How well do first-principles methods describe C3H3KO3 (P21/c)?

Volume: calculated: r2SCAN+rVV10 12.04 Å³/atom | measured: 12.86 Å³/atom (diffraction)